formula; symmetry; case; theory; remark; result; experimental value
Zn2PN3; Cmc21; As substituting for P, 1 in 6; GW (G₀W₀@r2SCAN); -; "calculated largest spacing between adjacent energy levels near the Fermi level 4.065 eV; calculated occupied-unoccupied gap 4.065 eV"; undoped Zn2PN3 (Cmc21): band gap 3.8 eV (powder, 295 K, diffuse reflectance)
K2H4CdCr2O10; P-1; Cs substituting for K, 16.7% Cs; r²SCAN; -; "calculated largest spacing between adjacent energy levels near the Fermi level 3.020 eV; calculated occupied-unoccupied gap 3.020 eV"; -
HgTe6Zn5; #115; neutral Te vacancy (V_Te) (site 2 of 3), simulation box of 24 atoms; r²SCAN; -; "calculated largest spacing between adjacent energy levels near the Fermi level 1.247 eV; calculated occupied-unoccupied gap 1.247 eV"; -
BaHfO8V2; #164; substitutional Mo impurity at the vanadium site (Mo_V), on 1 of 6 sublattice sites; HSE06; doubtful: a hybrid seldom loses a moment, so this one has probably kept a false state from its start; "calculated largest spacing between adjacent energy levels near the Fermi level 4.591 eV; calculated occupied-unoccupied gap 0.000 eV; total magnetization of the cell 0.000 Bohr magnetons; maximum atom-resolved spin moment 0.000 Bohr magnetons"; -
IO6RhSr; #149; -; HSE06; -; "calculated largest spacing between adjacent energy levels near the Fermi level 3.336 eV; calculated occupied-unoccupied gap 3.336 eV"; -
F6KMnRb; #216; neutral K vacancy (V_K), simulation box of 36 atoms; TASK; -; "calculated largest spacing between adjacent energy levels near the Fermi level 3.252 eV; calculated occupied-unoccupied gap 0.000 eV"; -
tellurobismuthite (bismuth telluride); -; -; r²SCAN; -; "calculated largest spacing between adjacent energy levels near the Fermi level 0.746 eV; calculated occupied-unoccupied gap 0.746 eV"; band gap 0.13 eV (rhombohedral tetradymite, earlier experiments)
Br2I2Pt; #12; substitutional Al impurity at the Pt site (Al_Pt), on 1 of 5 sublattice sites; LDA; -; "calculated largest spacing between adjacent energy levels near the Fermi level 0.272 eV; calculated occupied-unoccupied gap 0.000 eV"; -
In2Al2AsSb3; Pm; Ga substituting for In (next to 4 Sb), 1 in 8; HSE06; -; "calculated largest spacing between adjacent energy levels near the Fermi level 0.521 eV; calculated occupied-unoccupied gap 0.521 eV"; -
GeSe2Sn; #14; neutral Ge-on-Se antisite (Ge_Se) (next to 2 Ge and 1 Sn), simulation box of 32 atoms; B3LYP; doubtful; calculated largest spacing between adjacent energy levels near the Fermi level 0.840 eV; -
Ba3O8Ta2; #166; substitutional Zr impurity at the Ta site (Zr_Ta), on 1 of 4 sublattice sites; HSE12; -; "calculated largest spacing between adjacent energy levels near the Fermi level 5.001 eV; calculated occupied-unoccupied gap 0.304 eV; total magnetization of the cell 1 Bohr magnetons; maximum atom-resolved spin moment 0.275 Bohr magnetons"; -
InNa2S4Tl; #10; substitutional Se impurity at the S site (Se_S) (next to 2 In, 3 Na and 1 Tl), on 1 of 16 sublattice sites; B3LYP+SOC; -; "calculated largest spacing between adjacent energy levels near the Fermi level 1.787 eV; calculated occupied-unoccupied gap 1.787 eV"; -
O6SrTeZr; #149; -; HSE06; -; "calculated largest spacing between adjacent energy levels near the Fermi level 4.538 eV; calculated occupied-unoccupied gap 4.538 eV"; -
wolframite-type scandium tantalate; -; substitutional Si impurity at the O site (Si_O) (next to 2 Sc and 1 Ta), on 1 of 16 sublattice sites; r²SCAN; -; "calculated largest spacing between adjacent energy levels near the Fermi level 1.780 eV; calculated occupied-unoccupied gap 0.605 eV"; -
Li6Nb2O6P; #1; small pair separation; HISS; doubtful; calculated largest spacing between adjacent energy levels near the Fermi level 1.969 eV; -
Cl2I2Zr; #13; neutral Cl vacancy (V_Cl), simulation box of 30 atoms; HSE06+D3(BJ); -; "calculated largest spacing between adjacent energy levels near the Fermi level 1.736 eV; calculated occupied-unoccupied gap 1.081 eV; total magnetization of the cell 1 Bohr magnetons; maximum atom-resolved spin moment 0.508 Bohr magnetons"; -